Computed values

compound; space group; experimental value; method; result
potassium chromium fluoride KCrF3; P3_121; KCrF3 (I4/mcm): volume = 14.69 Å³/atom (diffraction); r2SCAN+U; V/N 14.6 Å^3/atom
chromium sulfide Cr3S4; I4_1/amd; Cr3S4 (C2/m): volume = 15.71 Å³/atom (diffraction); r²SCAN; V/N 18.2 Å^3/atom
titanium vanadium oxide TiV2O7; C2; -; r²SCAN; V/N 18.6 Å^3/atom
scandium aluminum carbide ScAl3C3; R3m; -; r2SCAN+rVV10; ΔH_f -0.48 eV/atom